First-principles data

Formula, Symmetry, System, Method, Remark, Result, measured
LiSb3O4Cl2, Amm2, -, r2SCAN+rVV10, -, hole effective mass mh* harmonically averaged over directions 0.837 m₀, -
BeZnIBr3, P1, -, PBEsol+D3(BJ), doubtful: it includes the strain energy of another functional's geometry, energy relative to the composition-weighted average of BeZnI4 and BeZnBr4 in their I222 forms 3.402 meV/atom, -
sodium platinum selenide (Na2PtSe2), Cmc21, -, MN12-SX, -, theoretical E_gap 1.95 eV, -
M'-LuTaO4, P2/c, -, LDA, -, cell volume per atom 11.4 Å³ per atom, volume 11.92 Å³/atom (diffraction)
CaNi3B, P4mm, on the lattice of CaPt3B, PBEsol, "doubtful: a control may not isolate what it is meant to, or may not be quite as described; without LO-TO splitting", ω_max(Γ) 453 1/cm, -
Ti4TaAg3Al2, P4mm, -, MACE-MPA-0 (machine-learned potential), -, heat of formation -0.09 eV per atom, -
lithium bismuth sulfide (LiBiS2), R-3m, "biaxially strained by +1.5% in the (0001) plane, cell otherwise fixed", TASK, -, theoretical minimum vertical band gap 2.376 eV, -
montroydite (HgO), -, -, r2SCAN+D3(BJ), -, lowest zone-center optical phonon frequency (negative if imaginary) 36.29 1/cm, -
cesium potassium rubidium telluride (Cs2KRbTe2), P-4m2, -, r²SCAN, -, heat of formation -1.21 eV per atom, -
Zr3Ti6CN2, C2/m, -, r²SCAN, -, mean interatomic distance between zirconium and its 2 nearest neighbouring atoms 2.341 angstrom, -
chalcopyrite ZnGeAs2, I-42d, -1% uniaxial deformation along [100], SevenNet-0 (machine-learned potential), -, cell volume per atom 23.5 Å³ per atom, unstrained ZnGeAs2 (I-42d): volume 22.40 Å³/atom (diffraction)
ScZr3N4, Cmmm, -, PBEsol, without LO-TO splitting, ω_max(Γ) 537 1/cm, -